1. Mo4SSe7 (P3m1, No. 156), -1% isotropic strain within the (0001) plane: PET-MAD-S 1.6+D3(BJ) (machine-learned potential) V/N 20.0 A^3/atom
2. Al3As2Sb (Imm2, No. 44), +2% isotropic strain within the (001) plane: PBE V/N 26.3 A^3/atom
3. InBPAs (Pmm2): PET-OMat-S (machine-learned potential) V/N 19.3 A^3/atom
4. LaAlO3 (I4/mcm): PBEsol V/N 10.8 A^3/atom [measured: LaAlO3 (Pm-3m): volume = 11.08 Å³/atom (diffraction)]
5. GeBi4Te7 (P-3m1, No. 164), +3% isotropic strain within the (0001) plane: vdW-DF-cx V/N 34.2 A^3/atom
6. SnSb (tin antimonide) (P4/mmm, No. 123), uniaxial strain ε = -0.75% along [110]: WC V/N 28.8 A^3/atom [measured: unstrained SnSb (Fm-3m): volume = 28.79 Å³/atom (diffraction)]
7. Ca3InNiO6 (R-3c, No. 167): PBE+U V/N 12.4 A^3/atom
8. Ga2AlAs3 (Imm2, No. 44), uniaxial strain ε = +1% along [010]: PET-OMAD-S (machine-learned potential) V/N 22.9 A^3/atom
9. HfNb7C2N6 (Pmm2, No. 25): PBE V/N 11.0 A^3/atom
10. Si5C7 (Amm2, No. 38), at 0.5 gigapascals: LDA V/N 12.5 A^3/atom
11. rutile GeO2 (P42/mnm), -2% uniaxial strain along [100]: rigid-ion Morse (force field) V/N 9.3 A^3/atom [measured: unstrained GeO2 (P42/mnm): volume = 9.26 Å³/atom (diffraction)]
12. 2H-tungsten(IV) selenide (P63/mmc, No. 194), -2% isotropic strain within the (0001) plane: GFN1-xTB (tight binding) V/N 18.2 A^3/atom [measured: unstrained WSe2 (P63/mmc): volume = 20.26 Å³/atom (diffraction)]